{"formula": "titanite-type CaSi2O5", "sg": "C2/c", "measured": "volume = 10.00 Å³/atom (diffraction)", "xc": "DFT (r2SCAN)", "cell volume per atom [Å³ per atom]": 10.1}
{"formula": "tetragonal KNaPo", "sg": "P4/nmm", "xc": "DFT (r2SCAN)", "E_f [eV atom⁻¹]": -1.07}
{"formula": "IrMn3Ag2", "sg": "Pm", "xc": "DFT-PBEsol", "crystal density [g/cm³]": 10.92, "average distance from each atom to its closest neighbor [Å]": 2.634, "lattice parameter a [Å]": 4.627, "lattice parameter b [Å]": 4.521, "c-axis length [Å]": 4.761, "angle between the a and c axes of the conventional cell [degrees]": 119.0}
{"formula": "tetragonal RhAu8", "sg": "I4/mmm", "case": "uniaxially strained by +1.5% along [001]", "xc": "SOGGA", "near-Fermi-level density of states (DOS, window half-width ≈ 0.2 eV) [states/eV per atom]": 0.481, "strain energy Es [meV per atom]": 0.300, "σ_uniaxial (tensile > 0) [GPa]": 0.706}
{"formula": "tetragonal RuCuZn2", "sg": "P4/mmm", "xc": "PET-OMAD-S (machine-learned potential)", "E_f [eV atom⁻¹]": -0.12}
{"formula": "monoclinic Sr2SnO4 (strontium orthostannate)", "sg": "P21/c", "case": "uniaxial [010] strain of +1.6%, laterally clamped", "measured": "unstrained Sr2SnO4 (Cmce): optical gap = 4.6 eV (roughly, at an unstated temperature, by optical absorption)", "xc": "DFT-PBEsol", "calculated energy band gap [eV]": 2.30}
{"formula": "tetragonal Na2SnBrI3", "sg": "I4mm", "case": "at p = 3 GPa", "xc": "DFT-PBEsol", "remark": "doubtful: the k-mesh, or the interpolation on it, may be too coarse", "direction-averaged hole mass mh (harmonic mean) [m_e]": 0.076}
{"formula": "monoclinic CaCuO2", "sg": "P21/m", "xc": "DFT (r2SCAN)", "near-Fermi-level density of states (DOS, window half-width ≈ 0.2 eV) [states/eV per atom]": 0.231}
{"formula": "rhombohedral PuO", "sg": "R-3m", "case": "uniaxial [1-100] strain of +2.4%, laterally clamped", "xc": "DFT-PBEsol", "magnetization M [μ_B/atom]": 0.00}
{"formula": "rhombohedral Ge6SnSe8", "sg": "R-3", "case": "shear strain of +2.4% between the [1-100] and [0001] directions", "xc": "LAK", "remark": "doubtful", "direction-averaged hole mass mh (harmonic mean) [m_e]": 0.975}
{"formula": "rhombohedral Bi2As2Se3Te3", "sg": "R3m", "xc": "hybrid DFT (HSE06)", "calculated energy band gap [eV]": 0.59}
{"formula": "rhombohedral CuAlO2 (copper aluminum oxide)", "sg": "R3m", "xc": "DFT-PBEsol", "near-Fermi-level density of states (DOS, window half-width ≈ 0.2 eV) [states/eV per atom]": 0.364, "Fermi velocity averaged over the Fermi surface [10⁵ m/s]": 1.170}
{"formula": "orthorhombic Sn2CuO3", "sg": "Pmmn", "xc": "SCAN", "near-Fermi-level density of states (DOS, window half-width ≈ 0.4 eV) [states/eV per atom]": 0.380}
{"formula": "MgRuIn", "sg": "Amm2", "xc": "DFT-PBEsol", "remark": "without LO-TO splitting", "ω_max(Γ) [cm⁻¹]": 332}
{"formula": "monoclinic Ga2BNP2", "sg": "Cm", "xc": "SevenNet-l3i5 (machine-learned potential)", "E_f [eV atom⁻¹]": -0.28}
{"formula": "YSc2Hf3N6", "sg": "C2/m", "case": "+3% biaxial strain in the (010) plane", "xc": "PET-OMAD-S (machine-learned potential)", "strain energy Es [meV per atom]": 30.32, "mean biaxial stress (tension positive) [GPa]": 13.21}